DFT results

Co₃V (P6₃/mmc, #194) was studied in BEEF-vdW, where its lattice constant a equals 5.031 angstrom and its cell parameter along the c axis equals 12.257 angstrom. Measurements on it find a = 5.032, c = 12.27 Å (diffraction).

Within vdW-DF2, Heusler SnTiRu₂ is found to have an atomic volume of 17 Å³/atom.

Ag2MoO4 (Fd-3m) was studied in PBE+U, where its maximum phonon frequency at Γ with the non-analytical term correction equals 834 cm^-1.

Within revTPSS, monoclinic Al₂SrO₄ is found to have an E_form of -3.1 eV atom⁻¹. Experimentally, it has a formation enthalpy of -2325 kJ/mol (298 K, Barin's thermochemical tables).